ThCr2Si2-type Pd$_{2}$BaAs$_{2}$ by DFT-PBE -> volume per atom 22.2 Å³/atom
ordered Ga$_{0.5}$In$_{0.5}$As (P$\bar{4}$m2, tetragonal) by DFT-PBEsol -> volume per atom 25.4 Å³/atom
Al$_{3}$Cu (P4/mmm, tetragonal) by EAM (force field) -> volume per atom 15.5 Å³/atom
AlBP2 (R3m), +1.6% uniaxial strain along [0001] by PET-MAD-S 1.6 (machine-learned potential) -> volume per atom 16.1 Å³/atom
WB2 (R-3m) by DFT-PBEsol -> volume per atom 9.1 Å³/atom; vs experiment: WB2 (P6/mmm): volume = 8.03 Å³/atom (diffraction)
ScRh3B (Pm-3m) by DFT-PBEsol -> volume per atom 13.5 Å³/atom; vs experiment: volume = 13.56 Å³/atom (diffraction)
antifluorite K$_{2}$Te, at 4.5 GPa by PET-OMat-S (machine-learned potential) -> volume per atom 37.6 Å³/atom; vs experiment: K2Te (Fm-3m) at ambient pressure: volume = 45.15 Å³/atom (diffraction)
ordered Sr$_{0.75}$Ca$_{0.25}$ (Pm$\bar{3}$m, cubic) by PET-OMAD-S (machine-learned potential) -> volume per atom 48.8 Å³/atom